First-principles data

Compound, Space group, Case, Functional, Remark, Result, measured
MoFe2Pt3, P4/mmm, -1.6% (001) biaxial strain, DFT (PBEsol), -, net magnetic moment 1.06 μB/atom, -
LiNi2Al, P4/mmm, at the lattice parameters of MgNi2Al, hybrid DFT (HSE06), -, calculated band gap 0.00 eV, -
Y2STeH2, P-3m1, -, hybrid DFT (HSE06), -, calculated smallest direct gap 2.205 eV, -
Ti3Sn, Pm-3m, -, rev-vdW-DF2, -, volume 17.7 Å³/atom, -
ordered Ta0.5Nb0.5N, Pmma, -, DFT (PBEsol), -, density of states within about 0.2 eV of the Fermi level 0.188 states/eV per atom, -
CdMnSe2, Cm, +0.8% (001) biaxial strain, mBJ, -, largest spin moment on one atom 4.250 μB, -
Sc2FeCo3, R-3m, -0.8% (0001) biaxial strain, WC, -, density of states within about 0.2 eV of the Fermi level 1.143 states/eV per atom; spin polarisation near the Fermi level -16.22 %; largest spin moment on one atom 1.718 μB, -
LiNbRhGa, F-43m, -, DFT (r2SCAN), -, volume 14.2 Å³/atom, -
Ce2CN2O2, P-3m1, at the lattice parameters of Yb2CN2O2, DFT (r2SCAN), -, density of states within about 0.2 eV of the Fermi level 0.639 states/eV per atom; spin polarisation near the Fermi level 99.23 %; largest spin moment on one atom 0.902 μB, -
Co4FePtNi12, P-1, -1% strain applied along the [100] axis, hybrid DFT (HSE06), -, density of states within about 0.4 eV of the Fermi level 0.265 states/eV per atom; spin polarisation near the Fermi level -20.74 %; largest spin moment on one atom 3.337 μB, -
CoGe2 (cobalt digermanide), C2/m, -, DFT (r2SCAN), -, volume 14.2 Å³/atom, -
Hf2InP, P6_3/mmc, -, hybrid DFT (HSE06), doubtful: it includes the strain energy of another functional's geometry, formation energy -0.88 eV/atom, -
C52H46S4, P-1, -, r2SCAN+rVV10, -, formation energy 0.00 eV/atom, -
CdZn3S2Te2, R3m, -, SevenNet-0 (machine-learned potential), -, volume 26.0 Å³/atom, -
PtAl, R-3m, at the lattice parameters of PtCu, DFT (r2SCAN), -, density of states within about 0.2 eV of the Fermi level 0.329 states/eV per atom; mean Fermi velocity 8.130 10⁵ m/s; shear modulus (Hill average) 101.7 GPa; Young's modulus (Hill average) 272.1 GPa; elastic constant C11 493.7 GPa; elastic constant C12 243.9 GPa, -
YInN2, C2/m, -, DFT (r2SCAN), -, mean electron effective mass 0.19 m_e, -
PtAgO2, P2/m, -, vdW-DF2, -, bulk modulus 106 GPa, -
Rh5Ag3, Pmm2, -, DFT (PBEsol), -, calculated band gap 0.00 eV, -
CuAlSiTe4, I-4, -3% (001) biaxial strain, hybrid DFT (HSE06), -, volume 29.0 Å³/atom, -
MgHgSn2O6, R3, -, MS1, -, mean electron effective mass 0.22 m_e, -
wolframite-type magnesium wolframate, P2/c, +0.5% (001) biaxial strain, DFT (LDA), -, calculated band gap 3.36 eV, "unstrained MgWO4 (wolframite, P2/c): band gap 4.06 eV (direct, optical absorption)"
ordered Mg0.25Zn0.75Ni, P4/mmm, at the lattice parameters of MgPd4Zn3, MACE-MPA-0 (machine-learned potential), -, elastic constant C44 49.32 GPa; Poisson's ratio (Hill average) 0.295; longitudinal speed of sound in a polycrystal 3.433 km/s; transverse speed of sound in a polycrystal 1.852 km/s; elastic Debye temperature 250.6 K, -
C8H8I4, P21/c, "+3% uniaxial strain along [010], other dimensions held", DSH, -, calculated smallest direct gap 4.723 eV, -
FeRh2In, Pm-3m, -, DFT (LDA), doubtful: it includes the strain energy of another functional's geometry, energy relative to the Fm-3m order -9.301 meV/atom, -
RhAuCu4, Pmmm, +3% (001) biaxial strain, DFT (PBEsol), -, "density of states within about 0.2 eV of the Fermi level 0.740 states/eV per atom; energy relative to the unstrained cell 11.78 meV/atom; mean in-plane stress, positive in tension 4.697 GPa", -
alpha-cristobalite SiO2, P41212, -, DFT (PBEsol), without LO-TO splitting, highest zone-center phonon frequency 1177 cm-1, "highest zone-centre phonon 1196 cm⁻¹ (powder, infrared spectroscopy)"
CoGa2SSe3, P1, -, PET-OMat-S+D3(BJ) (machine-learned potential), not the ground state, formation energy -0.46 eV/atom, -
PrMnTiSn2, I-4m2, -, MACE-MPA-0 (machine-learned potential), -, formation energy -0.37 eV/atom, -
In4BNSb4, R3m, -, DFT (r2SCAN), -, formation energy 0.24 eV/atom, -
Si2C3, Imm2, -, r2SCAN+rVV10, -, lattice constant a 2.739 Å; lattice constant b 2.741 Å; lattice constant c 27.64 Å; density 2.951 g/cm³; mean distance to the nearest neighbour 1.781 Å; shortest distance from C to its first shell of neighbours 1.611 Å, -
CsMnF6, R-3m, -, MS2, -, spin polarisation near the Fermi level 100 %; largest spin moment on one atom 1.954 μB, -
chalcopyrite silver aluminum ditelluride, -, -1.5% (100) biaxial strain, DFT (PBEsol), -, "hole mass (harmonic mean over directions) 0.235 m_e; energy relative to the unstrained cell 2.404 meV/atom; mean in-plane stress, positive in tension -0.822 GPa", -